According to PBEsol+SOC, the (11-20) surface of NbP in P-6m2 (6.6 Å film) has a density of states within about 0.2 eV of the Fermi energy of 0.671 states/eV per atom.

At the r2SCAN+rVV10 level, CrPS4 in C2/m shows a largest atomic spin magnetic moment of 2.719 μB. Experiment gives it an ordered moment of 2.8 μB (for Cr, give or take 0.1, at 3 K, by neutron diffraction, on a powder).

According to DFT (LDA), MnCoB4 in Pmm2 has a density of states within about 0.2 eV of the Fermi energy of 0.266 states/eV per atom.

According to revPBE, a (010)-oriented surface of double perovskite MgLa2TiO6 (film 11.1 angstroms in thickness) has an E_vac − E_CBM of 2.55 eV.

At the DFT-PBEsol level, a neutral O interstitial in rutile VO2 in P42/mnm (24-atom cell) shows a density of states within about 0.4 eV of the Fermi energy of 0.512 states/eV per atom, a spin polarization ratio near the Fermi energy of 68.33 %, a net spin magnetic moment per cell of 7.817 μB and a largest atomic spin magnetic moment of 0.828 μB.

According to DFT-PBEsol, a (110)-oriented surface of Pb6S5Se in P2/m (film 11.1 angstroms in thickness) has an E_vac − E_CBM of 4.12 eV.

According to PBE0@PBE, a (010)-oriented surface of yttrium tantalate in P2/c (film 16.1 angstroms in thickness) has an E_vac − E_CBM of 2.32 eV.

According to DFT-r2SCAN, wurtzite aluminum arsenide has a calculated energy band gap of 2.12 eV. When AlAs (F-43m) is measured, the band gap is 2.17 eV (300 K, indirect).

According to PBE+D3(BJ), ordered Mg0.75Zn0.25Te in P63mc has a calculated energy band gap of 1.81 eV.

At the DFT-PBE level, a (11-20)-oriented surface of ordered Mg0.5Zn0.5O in P3m1 (film 9.9 angstroms in thickness) shows a calculated lowest direct band-gap energy E_dir of 2.038 eV. In the lab, Mg0.5Zn0.5O (alloy, P63mc) shows a band gap of 4.5 eV (film).

According to MACE-MPA-0 (machine-learned potential), intermetallic Co3Au in Pm-3m has a heat of formation of 0.19 eV per atom.

At the PET-OMat-S (machine-learned potential) level, Heusler TiFe2Sn in Fm-3m shows an average volume per atom of 13.8 Å^3/atom. In the lab, it shows a volume of 14.01 Å³/atom (diffraction).